Calculations on AlCu (P-6m2) (uniaxially strained by -2% along [1-100]) with AM05 yield a density of states within about 0.2 eV of the Fermi level of 0.233 states/eV per atom, a mean Fermi velocity of 8.256 10⁵ m/s, an energy relative to the unstrained cell of 1.877 meV/atom and a uniaxial stress, positive in tension of -2.826 GPa.

Calculations on AlLuO3 (R-3c) with HSE06@PBE yield a calculated band gap of 6.86 eV.

Calculations on CeO3Sr (P3m1) (+2.4% biaxial (0001) strain at constant perpendicular cell length) with CHGNet 0.3.0 (machine-learned potential) yield an energy relative to the unstrained cell of 15.10 meV/atom and a mean in-plane stress, positive in tension of 5.779 GPa.

Calculations on a 2D sheet of I2NbSe (-2.4% equibiaxial in-plane strain) with DFT-PBE yield an ionization energy of 5.10 eV.

Calculations on B11 CuTi (under biaxial strain of +1% in the (100) plane) with EAM (force field) yield a volume of 14.9 Å³/atom. Experiment gives unstrained CuTi (P4/nmm) a volume of 14.22 Å³/atom (diffraction).

Calculations on A-type La2O3 with DFT (r2SCAN) yield a mean electron mass of 1.28 m_e.

With DFT (r2SCAN), we obtain for B2Ga4N3Sb3 (Cm) a lattice constant a of 18.30 Å, a lattice constant b of 3.025 Å, a lattice constant c of 7.383 Å, a density of 5.763 g/cm³, a mean distance to the nearest neighbour of 2.009 Å and a β of the conventional cell of 93.32 °.

Calculations on hcp Zr with EAM (force field) yield a lowest optical phonon at the zone centre (negative if imaginary) of 86.94 cm⁻¹.